DFT results

tungsten oxide (WO3) [R-3c, #167], on the lattice of IrO3 by GW (G0W0 from HSE06) -> calculated energy band gap 2.76 eV; vs expt.: unstrained WO3 (monoclinic, P21/c): band gap 2.61 eV (powder, UV-vis diffuse reflectance)
intermetallic MnCo [Pm-3m, #221], +1.5% uniaxial strain along [001] by PBEsol+SOC -> calculated energy band gap 0.00 eV
BeCu2SnSe4 [Aem2] by mTASK -> calculated energy band gap 0.00 eV
HfGeO4 [Cmmm, #65], -3.6% biaxial strain in the (100) plane by r²SCAN -> calculated energy band gap 2.40 eV